Calculated properties

[PBE] Zr₂VN₃ (space group P-3m1, #164), (10-10)-oriented surface, film thickness 8.1 Å (remark: doubtful: it includes the strain energy of another functional's geometry): γ_surf = 2.38 J m⁻²
[HSE06@PBE] Ga2TeSe (space group R3m), sheet, 3 layers: calculated minimum vertical band gap = 1.188 eV [experiment: GaTe0.5Se0.5 (alloy, monoclinic, C2/m): band gap = 1.8 eV (nanostructure, photoluminescence)]
[PBE] PdNiSi2 (space group Pmn21) (remark: doubtful: it includes the strain energy of another functional's geometry): enthalpy of formation = -0.43 eV atom⁻¹
[HSE06@PBE] cesium hexafluorobismuthate (CsBiF₆) (space group R-3, #148), (11-20)-oriented surface, film thickness 8.0 Å: electron affinity = 5.98 eV
[MACE-MPA-0 (machine-learned potential)] NiCu₄ (space group C2/m, #12), (001)-oriented surface, film thickness 16.3 Å: γ_surf = 1.51 J m⁻²
[HSE06@PBE] Al₂PAs (space group R3m, #160), (11-20)-oriented surface, film thickness 15.8 Å: VBM depth below vacuum = 5.90 eV
[HSE06@PBE] HfSn₂SiO₈ (space group Cmm2, #35): calculated largest Eg near the Fermi energy = 3.837 eV, calculated HOMO-LUMO gap = 3.837 eV
[LDA] C11b tungsten disilicide, (001)-oriented surface, film thickness 7.8 Å: WF = 4.72 eV [experiment: WSi2 (I4/mmm): work function = 4.62 eV]